{"formula": "CsNb2HO5", "sg": "I41md, #109", "xc": "PBE0", "volume [Å³/atom]": 15.9}
{"formula": "CdMoTeO6 (cadmium telluromolybdate)", "sg": "P-421m, #113", "xc": "r2SCAN+D4", "volume [Å³/atom]": 14.0, "expt.": "volume = 14.05 Å³/atom (diffraction)"}
{"formula": "Ba2TiO3(TeO3)", "sg": "R3m, #160", "xc": "HSE06", "volume [Å³/atom]": 15.3}
{"formula": "IBrCl", "sg": "P21/c, #14", "xc": "rev-vdW-DF2", "volume [Å³/atom]": 32.3}
{"formula": "VO", "sg": "P63/mmc", "xc": "r2SCAN", "volume [Å³/atom]": 9.7, "expt.": "VO (Fm-3m): volume = 8.57 Å³/atom (diffraction)"}
{"formula": "TcOs3Pt2Be2", "sg": "P4mm, #99", "xc": "r2SCAN", "volume [Å³/atom]": 12.7}
{"formula": "Ba2Zr2O5", "sg": "P4/mmm, #123", "xc": "r2SCAN", "volume [Å³/atom]": 16.5}
{"formula": "KAlF4 (potassium aluminum tetrafluoride)", "sg": "P4/mbm, #127", "xc": "r2SCAN+rVV10", "volume [Å³/atom]": 12.7, "expt.": "volume = 13.05 Å³/atom (diffraction)"}
{"formula": "LuNi", "sg": "Pnma, #62", "xc": "r2SCAN", "volume [Å³/atom]": 18.4}
{"formula": "ThPtIn", "sg": "P-62m, #189", "xc": "r2SCAN", "volume [Å³/atom]": 23.3}
{"formula": "YCdIn2", "sg": "P4/mmm, #123", "xc": "PBE", "volume [Å³/atom]": 24.5}
{"formula": "YC (yttrium monocarbide)", "sg": "Pnma, #62", "xc": "r2SCAN", "volume [Å³/atom]": 15.8}
{"formula": "Li4SeBr2", "sg": "R3m, #160", "xc": "r2SCAN+D4", "volume [Å³/atom]": 21.4}
{"formula": "Tl3AsO4 (thallium(I) arsenate)", "sg": "P63, #173", "xc": "r2SCAN", "volume [Å³/atom]": 21.5}
{"formula": "BaPt", "sg": "Pnma", "xc": "r2SCAN", "volume [Å³/atom]": 29.5, "expt.": "BaPt (P63/mmc): volume = 30.01 Å³/atom (293 K, diffraction)"}
{"formula": "CsSiPTe", "sg": "P21/c, #14", "xc": "r2SCAN+rVV10", "volume [Å³/atom]": 30.6}
{"formula": "CsAl(CO3)2", "sg": "R-3m", "xc": "HSE06", "volume [Å³/atom]": 13.2}
{"formula": "NaLa3SnSe3", "sg": "Pm-3m, #221", "xc": "r2SCAN+rVV10", "volume [Å³/atom]": 30.2}
{"formula": "AuGa2Al3", "sg": "P4/nmm, #129", "case": "spin-unpolarized", "xc": "r2SCAN", "volume [Å³/atom]": 17.8}
{"formula": "HfSeCl2", "sg": "Immm", "xc": "r2SCAN+D4", "volume [Å³/atom]": 26.5}
{"formula": "Zr3TiSb2", "sg": "P-4m2, #115", "xc": "PBEsol", "volume [Å³/atom]": 20.9}
{"formula": "LiMgBi", "sg": "F-43m, #216", "xc": "r2SCAN+rVV10", "volume [Å³/atom]": 22.7}
{"formula": "AgZn5", "sg": "Cmmm, #65", "xc": "r2SCAN", "volume [Å³/atom]": 14.7}
{"formula": "Ti3O5F", "sg": "P4/mmm, #123", "xc": "PBEsol", "volume [Å³/atom]": 10.4}
{"formula": "LaYIr2P2", "sg": "Imm2", "xc": "r2SCAN", "volume [Å³/atom]": 19.7}
{"formula": "rucklidgeite (PbBi2Te4)", "xc": "r2SCAN+rVV10", "volume [Å³/atom]": 34.6}
{"formula": "ThGeH", "sg": "Cmcm, #63", "xc": "r2SCAN", "volume [Å³/atom]": 17.3}
{"formula": "BaHCl", "sg": "P4/nmm", "xc": "r2SCAN", "volume [Å³/atom]": 23.4, "expt.": "volume = 23.32 Å³/atom (diffraction)"}
{"formula": "AgCd2IO6", "sg": "R3, #146", "xc": "r2SCAN", "volume [Å³/atom]": 13.5}
{"formula": "SrCuAs", "sg": "P63/mmc", "xc": "r2SCAN", "volume [Å³/atom]": 22.3}
{"formula": "LiHf2N3", "sg": "Immm, #71", "xc": "r2SCAN", "volume [Å³/atom]": 11.3}
{"formula": "ZrCoP2", "sg": "P4/nmm", "xc": "r2SCAN", "volume [Å³/atom]": 14.5}